Computed values

FePt$_{5}$ in C2/m / DFT-PBEsol / average volume per atom 14.6 Å³ per atom
Al$_{3}$SiCP$_{2}$N in Cm / MACE-MPA-0 (machine-learned potential) / average volume per atom 14.9 Å³ per atom
CdZrSi$_{2}$O$_{7}$ in C2, uniaxial strain ε = -1.5% along [100] / DFT-PBEsol / average volume per atom 12.3 Å³ per atom
Sc$_{3}$SiS$_{2}$ in Immm, under biaxial strain of -0.5% in the (001) plane / DFT-PBEsol / average volume per atom 17.8 Å³ per atom
Ag3P11 in Cm, -1% biaxial strain in the (100) plane / PET-OMat-S (machine-learned potential) / average volume per atom 20.5 Å³ per atom [experiment: unstrained Ag3P11 (Cm): volume = 20.31 Å³/atom (diffraction)]
Cd$_{2}$CoPtN in P4/mmm / PET-OMat-S (machine-learned potential) / average volume per atom 15.7 Å³ per atom
Ag$_{2}$SbGaSe$_{4}$ in Aem2 / DFT (r2SCAN) / average volume per atom 27.9 Å³ per atom
tungsten carbide in I4$_{1}$/amd / DFT-PBEsol / average volume per atom 11.1 Å³ per atom [experiment: WC (P-6m2): volume = 10.32 Å³/atom (diffraction)]
Mn4Si7 in P-4c2, +0.8% uniaxial strain along [001] / DFT (r2SCAN) / average volume per atom 11.7 Å³ per atom [experiment: unstrained Mn4Si7 (P-4c2): volume = 12.12 Å³/atom (diffraction)]
CaBAsO$_{5}$ in P3$_{1}$21 / SevenNet-l3i5 (machine-learned potential) / average volume per atom 12.0 Å³ per atom
Sr$_{2}$AgBi in Pm$\bar{3}$m / DFT-PBEsol / average volume per atom 31.2 Å³ per atom
Zr3Ir2Cu in Cmmm, -1.5% uniaxial strain along [001] / DFT-PBEsol / average volume per atom 17.1 Å³ per atom
germanium in C2/m / PET-OMat-S (machine-learned potential) / average volume per atom 25.7 Å³ per atom [experiment: Ge (Fd-3m): volume = 22.63 Å³/atom (298 K, diffraction)]
lead manganese tungstate in P2$_{1}$/c / hybrid DFT (HSE06) (remark: not the ground state) / average volume per atom 13.2 Å³ per atom
FeW$_{3}$ in Fm$\bar{3}$m / DFT-PBEsol / average volume per atom 14.6 Å³ per atom
LaCrB4 in Cmmm / OFR2 / average volume per atom 10.8 Å³ per atom